Computed values

When the fluorite-type CoSi₂ (111) surface (12.2 Å slab) is calculated with DFT (LDA), the mean distance to the nearest neighbour is 2.271 Å, the distance between the film's outermost nuclei is 10.42 Å and the shortest distance between two atoms is 2.256 Å. We ran MACE-MPA-0 (machine-learned potential) on the tetragonal Fe₂CoNi (100) surface (I4̄m2, tetragonal) (3.5 Å slab) and found that its surface energy is 2.12 J/m2. We ran DFT (PBE) on an O_N center (site 4 of 4) in rhombohedral Ga₅AlN₆ (R3, rhombohedral) (O doping level: 16.7%) and found that its lattice constant a is 5.594 Å, its lattice constant c is 15.88 Å, its mean distance from the doped site to its 4 nearest neighbours is 2.034 Å and its change in volume per atom is 3.351 %. We ran SCAN on trigonal Ta₄NbVC₂N₄ (P3m1, trigonal) (remark: doubtful: it includes the strain energy of another functional's geometry) and found that its energy of mixing from Ta2NbCN2 and Ta2VCN2 in the P3m1 structure is 4.821 meV/atom. We ran MACE-MPA-0+D3(BJ) (machine-learned potential) on triclinic ordered Hg₀.₂₅Mg₀.₆₂₅Zn₀.₁₂₅S₀.₅Te₀.₅ (P1, triclinic) and found that its bulk modulus is 40 GPa. We ran DFT (PBE) on the orthorhombic RuMnO₄ (010) surface (Cmmm, orthorhombic) (6.4 Å slab) (remark: doubtful) and found that its mean distance to the nearest neighbour is 1.902 Å, its distance between the film's outermost nuclei is 5.982 Å and its shortest distance between two atoms is 1.865 Å. We ran DFT (PBEsol) on orthorhombic PtPdSi₂ (Pmn2₁, orthorhombic) (remark: doubtful: it includes the strain energy of another functional's geometry) and found that its formation energy is -0.68 eV/atom. When Ba3ZrTiSnO9 (Amm2) is calculated with SevenNet-0 (machine-learned potential), the volume is 14.4 Å³/atom. We ran r2SCAN+rVV10 on Al substituting for Pb in beta-PbO (Pbcm) (1 in 16) (remark: doubtful: it includes the strain energy of another functional's geometry) and found that its substitution energy is -1.72 eV. We ran LDA (VWN) on the orthorhombic Nb₃CN₂ (010) surface (Immm, orthorhombic) (8.8 Å slab) and found that its density of states within about 0.2 eV of the Fermi level is 0.475 states/eV per atom. When a (001) slab of NaAsF₆ (~8 Å thick, indexed on the ordered crystal's axes, outermost F replaced by Cl) is calculated with hybrid DFT (HSE06), the theoretical band gap is 5.44 eV. We ran DFT (PBEsol) on rhombohedral ordered In₀.₅Ga₀.₅Sb₀.₅As₀.₅ (R3m, rhombohedral) and found that its theoretical band gap is 0.00 eV. When the (001) surface of SiSn (Pmma) (18.3 Å film, hydrogen-capped) is calculated with DFT (r2SCAN), the distance between the film's outermost nuclei other than H is 16.32 Å and the shortest distance between two atoms other than H is 2.442 Å. When an ultrathin sheet of trigonal HfSeTe (P3m1, trigonal) (2-layer slab) is calculated with DFT (LDA), the work function is 5.10 eV. In experiments on SiO2 (amorphous), the ionisation energy is 9.4 eV. When the rutile-type SiO₂ (100) surface (4.2 Å slab) is calculated with WC, the ionization energy is 8.76 eV. When a Si_Co⁰ center (next to 6 Co, 1 Ge and 6 Si) in rhombohedral ordered CoGe₀.₂₅Si₀.₇₅ (R3, rhombohedral) (32-atom supercell) is calculated with DFT (PBE), the mean outward shift of the defect site's first shell of neighbours is 0.018 Å and the largest shift of a host atom is 0.193 Å. When the rhombohedral ordered ZnS₀.₅Se₀.₅ (112̄0) surface (R3m, rhombohedral) (5.8 Å slab) is calculated with HSE06@PBE, the theoretical smallest direct gap is 3.249 eV. We ran DFT (PBEsol) on orthorhombic ordered Zr₀.₂₅Ti₀.₇₅O₂ (C222, orthorhombic) (remark: doubtful: it includes the strain energy of another functional's geometry) and found that its formation energy is -3.18 eV/atom. Experimentally, MgO (Fm-3m) has a volume of 9.35 Å³/atom (300 K, diffraction). We ran SCAN on MgO (Fm-3m) and found that its volume is 9.2 Å³/atom. We ran optB88-vdW on the tetragonal CoAl₆ (100) surface (I4/mmm, tetragonal) (5.6 Å slab) (remark: doubtful: it includes the strain energy of another functional's geometry) and found that its surface energy is 1.18 J/m2. When the orthorhombic BaBr₂ (001) surface (14.8 Å slab) is calculated with DFT (r2SCAN), the surface energy is 0.25 J/m2. We ran DFT (r2SCAN) on the (11-20) surface of In2GaPAs2 (P3m1) (8.4 Å film) and found that its electron affinity is 3.96 eV. When orthorhombic TiTaAl₄ (Amm2, orthorhombic) is calculated with DFT (PBEsol), the density of states within about 0.2 eV of the Fermi level is 0.425 states/eV per atom. When monoclinic ordered Bi₂Se₀.₅S₂.₅ (P2₁/m, monoclinic) is calculated with DFT (PBE) (remark: doubtful), the hole mass (harmonic mean over directions) is 0.952 m_e. When rhombohedral ordered Na₀.₅Li₀.₅Ta₀.₅Nb₀.₅S₃ (R3, rhombohedral) is calculated with AM05, the volume is 21.0 Å³/atom. We ran PBE+D3(BJ) on monoclinic ordered Hf₀.₅Zr₀.₅Br₄ (P2, monoclinic) and found that its density is 4.689 g/cm³, its mean distance to the nearest neighbour is 2.544 Å, its lattice constant a is 6.521 Å, its lattice constant b is 7.797 Å, its lattice constant c is 6.675 Å and its β of the conventional cell is 108.5 °. When a (110) slab of InSb (thickness ~11 Å, Bi replacing the outermost Sb atoms) is calculated with DFT (PBE), the electron affinity is 3.57 eV. When the monoclinic ordered Mg₀.₅Zn₀.₅O (010) surface (C2/m, monoclinic) (7.6 Å slab) is calculated with DFT (LDA) (remark: doubtful: it includes the strain energy of another functional's geometry), the surface energy is 2.14 J/m2. We ran DFT (LDA) on an ultrathin sheet of trigonal HfTe₂ (P3̄m1, trigonal) (2-layer slab) and found that its density of states within about 0.2 eV of the Fermi level is 0.281 states/eV per atom. When a neutral Cl vacancy (5-fold site) in Suzuki-type Li6MgCl8 (Fm-3m) (30-atom cell) is calculated with HSEsol, the theoretical widest gap near the Fermi level is 4.124 eV, the theoretical gap between filled and empty levels is 1.156 eV, the net spin moment of the cell is 1 μB and the largest spin moment on one atom is 0.061 μB. When TiTaO4 (Cmmm) is calculated with DFT (PBEsol), the density of states within about 0.4 eV of the Fermi level is 0.475 states/eV per atom, the spin polarisation near the Fermi level is 34.69 % and the largest spin moment on one atom is 0.404 μB. When the orthorhombic ordered TiSi₀.₅Ge₀.₅ (010) surface (Cmmm, orthorhombic) (8.6 Å slab) is calculated with revPBE, the density of states within about 0.2 eV of the Fermi level is 0.735 states/eV per atom.